cubic Ni (Fm-3m) by revPBE => volume per atom 11 Å^3/atom [experimental value: volume = 10.94 Å³/atom (293 K, diffraction)]
tetragonal SrSnBi2 (I4/mmm) by BLYP (remark: doubtful: it relaxed to a cell whose proportions differ from the given one's by over 8%) => volume per atom 38 Å^3/atom
tetragonal ordered Cd0.5Zn0.5Te (P-4m2) by PET-OMat-S (machine-learned potential) => volume per atom 33 Å^3/atom
alpha-AlF3 (R-3c), at 4 GPa by GGA-PBE => volume per atom 11 Å^3/atom [experimental value: AlF3 (R-3c) at ambient pressure: volume = 10.90 Å³/atom (diffraction)]
Fe4Co (Fmmm) by MACE-MPA-0 (machine-learned potential) => volume per atom 12 Å^3/atom
alpha-cristobalite SiO2 by GGA-PBEsol => volume per atom 15 Å^3/atom [experimental value: volume = 14.11 Å³/atom (10 K, diffraction)]
rhombohedral V2Nb3Ta2C7 (R3m), -1% uniaxial strain along [0001] by GGA-PBEsol => volume per atom 10 Å^3/atom
monoclinic ordered Ge0.5Si0.5O2 (P21), at 4 GPa by CHGNet 0.3.0 (machine-learned potential) => volume per atom 14 Å^3/atom
trigonal In4GaAlN6 (P3m1), +1% uniaxial strain along [11-20] by PET-OMat-S (machine-learned potential) => volume per atom 14 Å^3/atom
monoclinic K2TaNbO6 (Pm) by MACE-MPA-0 (machine-learned potential) => volume per atom 13 Å^3/atom
K6Si2O7 (P21/c), at 4 GPa by GGA-PBE => volume per atom 16 Å^3/atom [experimental value: K6Si2O7 (P21/c) at ambient pressure: volume = 17.05 Å³/atom (diffraction)]
orthorhombic ordered Mo0.75W0.25S2 (Imm2), +1% biaxial strain in the (010) plane by optB88-vdW => volume per atom 19 Å^3/atom